First-principles data

[rev-vdW-DF2] NbSe2Te2W (space group P3m1, trigonal), +0.8% biaxial strain parallel to (0001): calculated VBM–CBM gap = 0.00 eV
[PW91] Mo3NbSe8 (space group Pmm2, orthorhombic): calculated VBM–CBM gap = 0.00 eV
[LDA (VWN)] SnGe3Se3Te (space group Pm), +5.4% shear strain between [100] and [010]: calculated VBM–CBM gap = 0.15 eV
[LDA] ordered RbAuI2.5Cl0.5 (space group Cm, monoclinic), -1% biaxial strain parallel to (100): calculated VBM–CBM gap = 0.00 eV
[HSE06@PBE] cubic CsGeCl3 (space group Pm-3m): calculated VBM–CBM gap = 1.70 eV
[PBE] zinc blende BN, [110] axis strained by +2.4%, remaining dimensions unchanged: calculated VBM–CBM gap = 4.20 eV; vs expt.: unstrained BN (cubic, F-43m): band gap 6.1 eV
[B3LYP] Pb3CdTe4 (space group Imma), -2.4% biaxial strain in the (100) plane: calculated VBM–CBM gap = 0.81 eV
[WC] ReSSe3W, 2D sheet, in-plane εxx = εyy = +1.5%: calculated VBM–CBM gap = 0.00 eV
[WC] GaAl2B3N6 (space group P3m1), +4.5% shear strain between [11-20] and [1-100]: calculated VBM–CBM gap = 3.25 eV
[HSE06@PBE] Na3AsSe4 (space group P-421c): calculated VBM–CBM gap = 1.27 eV
[HSE06] I2PPbSc (space group P-6m2, hexagonal): calculated VBM–CBM gap = 1.46 eV
[r2SCAN] CPbSiTe (space group R3m, rhombohedral), under 2 GPa pressure: calculated VBM–CBM gap = 0.23 eV
[PBE] NiCo2S4 (space group Fd-3m), -3.6% biaxial strain in the (110) plane, other dimensions held: calculated VBM–CBM gap = 0.00 eV; vs expt.: unstrained NiCo2S4 (spinel, Fd-3m): band gap 0 eV (metallic, no gap)
[HSE06@PBE] ordered Ga0.25Al0.75N (space group Pm, monoclinic), Pm chemical order, 33% hetero-pairs: calculated VBM–CBM gap = 4.64 eV; vs expt.: Ga0.25Al0.75N (alloy, wurtzite, P63mc): band gap 5.25 eV (film, 300 K, deep-UV photoluminescence)
[HSE06@PBE] ordered In0.5Ga0.5N (space group P-4m2, tetragonal): calculated VBM–CBM gap = 1.14 eV; vs expt.: In0.5Ga0.5N (alloy, wurtzite, P63mc): band gap 1.75 eV (film, 295 K, optical absorption)
[PBE0] Zr2GeSiO8 (space group Cmm2): calculated VBM–CBM gap = 4.95 eV
[PBEsol] ordered AlP0.5As0.5 (space group R3m, rhombohedral), -1.2% biaxial strain parallel to (0001): calculated VBM–CBM gap = 1.13 eV
[PBE] InP, (001) in-plane biaxial strain of +2%, no out-of-plane cell relaxation: calculated VBM–CBM gap = 0.17 eV; vs expt.: unstrained InP (sphalerite, F-43m): band gap 1.35 eV (at Γ)
[LDA] rock salt CdTe (space group Fm-3m, cubic), -0.75% axial strain in the [110] direction: calculated VBM–CBM gap = 0.00 eV; vs expt.: unstrained CdTe (F-43m): band gap 1.5 eV (bulk)
[LDA] AlB2N2Sb (space group Cm, monoclinic) (remark: doubtful: the gap is so narrow that the bands may be crossed or inverted): calculated VBM–CBM gap = 0.14 eV
[PBE] H4Li4V (space group I4/m, tetragonal) (remark: not the ground state; doubtful: so small a gap may close between the k-points): calculated VBM–CBM gap = 0.05 eV
[PBEsol] YGa3N4 (space group Pmmm), on the lattice of YIn3N4: calculated VBM–CBM gap = 0.00 eV
[PBE+D3(BJ)] AlBr2Cl2Cu (space group Cm, monoclinic), +2% axial strain in the [010] direction: calculated VBM–CBM gap = 1.52 eV; vs expt.: unstrained AlBr2Cl2Cu (alloy, P-42c): optical gap 4.39 eV (diffuse reflectance onset)
[LDA] ordered NiGe0.25Si0.75 (space group P21/m, monoclinic): calculated VBM–CBM gap = 0.00 eV